First-principles data

Formula	Space group	System	Method	Remark	Result	experimental value
KNaSr2Cl6	R3	-	r2SCAN	doubtful	hole mass (harmonic mean over directions) 1.775 m_e	-
Pb2FeH6	Fm-3m	-	LDA	-	computed band gap 0.44 eV	-
Ca6SnSiO2	P4/mmm	P4/mmm order with 33% unlike pairs	HSE06	-	volume 21.7 Å³ per atom	-
In5AlN4As2	P3m1	on the lattice of In5AlN4P2	PBEsol	-	density of states within about 0.4 eV of the Fermi level 0.154 states/eV per atom	-
Ti4MoGa	P4/mcc	-	WC	-	density of states within about 0.4 eV of the Fermi level 1.275 states/eV per atom	-
InCuSb	F-43m	-	r2SCAN	-	Poisson's ratio (Hill average) 0.412; longitudinal speed of sound in a polycrystal 3.481 km/s; transverse speed of sound in a polycrystal 1.345 km/s; elastic Debye temperature 161.6 K	-
HfTa2VC3	R3m	-	r2SCAN	-	lattice constant a 3.120 Å; lattice constant c 30.33 Å; density 12.22 g/cm³; mean distance to the nearest neighbour 2.168 Å	-
CaCu5-type YCo5	-	strained +0.75% in shear between [11-20] and [1-100]	PBEsol	-	mean distance to the nearest neighbour 2.457 Å; shortest distance from Co to its first shell of neighbours 2.388 Å; longest distance from Co to its first shell of neighbours 2.422 Å	-
Mn2SbBi	R-3m	in the Sc2SbBi lattice	HSE06	-	density of states within about 0.2 eV of the Fermi level 0.284 states/eV per atom; spin polarisation near the Fermi level 50.43 %; largest spin moment on one atom 4.545 μB	-
YLuCr2O8	I-4m2	collinear AFM, moments changing sign from one (001) plane to the next	r2SCAN	-	density 5.270 g/cm³; mean distance to the nearest neighbour 1.802 Å	-
TlSe-type InGaSe2	I4/mcm	+2.4% biaxial strain in the (001) plane	r2SCAN	-	lattice constant a 8.316 Å; lattice constant c 6.276 Å; density 5.242 g/cm³; mean distance to the nearest neighbour 2.610 Å; shortest distance from Ga to its first shell of neighbours 2.434 Å; longest distance from Ga to its first shell of neighbours 2.434 Å	unstrained InGaSe2 (I4/mcm): a = 8.051, c = 6.317 Å (X-ray diffraction)
Ba2UAg2S5	C2/m	-	PBEsol	-	elastic Debye temperature 232.9 K	-
beta-TaRu	-	-	AM05	-	density of states within about 0.2 eV of the Fermi level 1.562 states/eV per atom; mean Fermi velocity 3.279 10⁵ m/s	-
Na2H4AlO4Cl	P4/nmm	-	mBJ	-	computed smallest direct gap 7.834 eV	-
Cu2HgGeS4	C2	-	r2SCAN	-	volume 20.0 Å³ per atom	Cu2HgGeS4 (I-42m): volume 19.84 Å³/atom (diffraction)
TiPtSi	Pnma	-	HSEsol	-	computed band gap 0.00 eV	-
Ba2AuAg3Ge4	P-4m2	in the Ba2AuAg3Sn4 lattice	r2SCAN	-	density of states within about 0.2 eV of the Fermi level 0.525 states/eV per atom	-
ScIn3N4	Pm-3m	-	r2SCAN	-	shear modulus (Hill average) 114.2 GPa; Young's modulus (Hill average) 285.8 GPa; elastic constant C11 306.0 GPa; elastic constant C12 134.0 GPa; elastic constant C44 138.1 GPa	-
NbMnGaC	P-6m2	-	r2SCAN	-	density of states within about 0.2 eV of the Fermi level 0.234 states/eV per atom; spin polarisation near the Fermi level -32.85 %; largest spin moment on one atom 3.158 μB	-
CaTlInPbBr6	R3	-	PBEsol	-	hole mass (harmonic mean over directions) 7.140 m_e	-
HfV2N	P4/nmm	-	r2SCAN	without LO-TO splitting	highest zone-center phonon 524 cm⁻¹	-
In7AlSb8	Amm2	-3% strain applied along the [010] axis	PET-OMat-S (machine-learned potential)	-	volume 35.2 Å³ per atom	-
K3SbO4	Imm2	-	HSE06	-	formation energy -1.53 eV per atom	-
MnCo2Pt9	P4/mmm	-	LDA (VWN)	-	density of states within about 0.4 eV of the Fermi level 1.254 states/eV per atom; spin polarisation near the Fermi level -30.17 %; largest spin moment on one atom 3.680 μB	-
K2BaSnI6	R3	at p = 2 GPa	PBEsol	doubtful	hole mass (harmonic mean over directions) 1.662 m_e	-
TiSe	P-6m2	-	LDA	-	volume 16.1 Å³ per atom	TiSe (P63/mmc): volume 17.06 Å³/atom (diffraction)
Au5Ag4Sb	P3m1	-	PBEsol+D3	-	density of states within about 0.2 eV of the Fermi level 0.271 states/eV per atom	-
RuCoCuAl	P4mm	strained +4.5% in shear between [001] and [110]	PBEsol+DMFT	-	largest lasting moment of a d shell in the paramagnet 0.499 μB; largest instantaneous moment of a d shell 1.497 μB; mass enhancement of the quasiparticles 1.586	-
Cr3Al4In4	Cm	-	r2SCAN	not the ground state	magnetic moment 0.87 μB per atom	-
VCo	Pm-3m	+1.5% strain applied along the [111] axis	v2-sregTM	-	magnetic moment 0.96 μB per atom	-
CuAgAl2S3Te	P1	P1 order with 50% unlike pairs	LDA	doubtful: it includes the strain energy of another functional's geometry	formation energy -0.62 eV per atom	-
BaNa2SiS3Se	P1	-	HSE06	-	onset of strong absorption (10 per μm) 4.754 eV; reflectance at 589 nm 13.25 %; refractive index at 589 nm 2.145; extinction coefficient at 589 nm 0.000; refractive index at 193 nm 2.463; extinction coefficient at 193 nm 1.323	-